Simulation summary

| Crystal | Symmetry | System | Theory | Remark | Result | observed |
|---|---|---|---|---|---|---|
| NaTmSe2 | R-3m | - | DFT (PBEsol) | - | magnetic moment 0.46 μB per atom | - |
| La2Sc3Ga2N7 | I4mm | - | r2SCAN meta-GGA | - | ρ_calc 5.788 g cm⁻³; average nearest-neighbour interatomic distance 2.142 Å; a 3.268 Å; unit-cell parameter c 34.92 Å; first-shell ⟨d⟩ at the La site 2.478 Å | - |
| Pb4Sn3S7 | Imm2 | - | HSE06 hybrid DFT | - | theoretical E_gap 0.23 eV | - |
| SrPbGe2O6 | Fm-3m | +1.5% uniaxial strain along [111], other dimensions held | DFT (PBEsol) | - | strain energy 2.698 meV per atom; uniaxial tensile stress (negative in compression) 5.404 GPa | - |
| Sc3NiZn2 | P4/mmm | - | PET-OMat-S (machine-learned potential) | - | atomic volume 17.8 A^3/atom | - |
| Pb3Sn2ZnS6 | C2/m | - | PET-OMAD-S (machine-learned potential) | - | atomic volume 23.4 A^3/atom | - |
| Ti7FeN2 | Fm-3m | - | DFT (PBEsol) | not the ground state | atomic volume 13.6 A^3/atom | - |
| TiWSe4 | P2/m | - | SG4 | - | electronic density of states near the Fermi level (within about 0.2 eV) 0.575 states/eV per atom | - |
| FeSn | C2/m | moments aligned ferromagnetically | DFT (PBEsol) | - | atomic volume 16.6 A^3/atom | FeSn (P6/mmm): volume 18.15 Å³/atom (diffraction) |
| CdPtAu6 | I4/mmm | - | r2SCAN meta-GGA | - | atomic volume 17.5 A^3/atom | - |
| CrIr2Te4 | C2/m | - | DFT (PBEsol) | - | E_f -0.15 eV atom⁻¹ | - |
| PbGeBr4 | P2/m | - | r2SCAN+rVV10 | - | CBM effective mass 0.39 m0 | - |
| Ba4AsTe3 | Pm-3m | - | WC | - | atomic volume 40.6 A^3/atom | - |
| CdZn4S2Se3 | Imm2 | -3% biaxial strain in the (100) plane | PBEsol+D3(BJ) | - | harmonic mean of the directional hole effective masses 0.289 m0; strain energy 13.50 meV per atom; average in-plane normal stress (+ tensile, − compressive) -3.350 GPa | - |
| ordered SnS0.6Te0.4 | Immm | - | DFT (PBEsol) | without LO-TO splitting | highest optical phonon frequency at Γ 204 1/cm | - |
| TiNiB | P-3m1 | - | DFT (PBEsol) | - | electronic density of states near the Fermi level (within about 0.2 eV) 0.576 states/eV per atom | - |